First-principles data

## rock-salt EuSe [Fm-3m]
HSEsol results
mean atomic volume: 28.7 Å3/atom
measured: volume 29.66 Å³/atom (diffraction)

## PdSn₂ [I4₁/acd]
LAK results
mean atomic volume: 23.5 Å3/atom
measured: volume 21.37 Å³/atom (diffraction)

## filled skutterudite LaFe₄Sb₁₂
PBE results
μ_spin(Fe): 0.33 μB

## magnesite (magnesium carbonate) [R3̄c]
revTPSS results
elastic tensor component C33: 147 GPa
elastic tensor component C44: 55.9 GPa
elastic tensor component C66: 91.1 GPa
measured: C33 156 GPa (magnesite, 298 K), C44 54.8 GPa (ultrasonic), C66 93 GPa (Brillouin scattering)

## zinc-blende cadmium(II) telluride [F4̄3m]
MS2 results
zone-centre transverse optical phonon frequency: 137 cm^-1
measured: zone-centre TO phonon 140 cm⁻¹ (single crystal, 293 K, polished on pitch, infrared reflectivity)

## CdCl2-type nickelous chloride [R3̄m]
r2SCAN results
mean atomic volume: 20.8 Å3/atom
measured: volume 20.31 Å³/atom (diffraction)

## alpha-caesium antimony chloride [P321]
BLYP results
cell parameter a: 8.190 angstrom
unit-cell edge length c: 9.692 angstrom
measured: a = 7.633, c = 9.345 Å (diffraction)

## ReSi (rhenium monosilicide) [P2₁3]
r2SCAN results
enthalpy of formation: -0.29 eV/atom
measured: formation enthalpy -10.2 kcal/mol (cubic)

## GdRh₂ [Fd3̄m]
r2SCAN results
crystal cohesive energy: 5.70 eV/atom

## half-Heusler ZrCoSb
r2SCANh results
computed minimum vertical gap between the valence and conduction bands: 2.56 eV

## Sr₂Si₅N₈ [Pmn2₁]
optB86b-vdW results
cell parameter a: 5.725 angstrom
b lattice parameter: 6.841 angstrom
unit-cell edge length c: 9.370 angstrom

## InI (indium monoiodide) [Cmcm]
B3LYP results
remark: it relaxed far from the starting structure
mean atomic volume: 71.2 Å3/atom
measured: volume 37.20 Å³/atom (diffraction)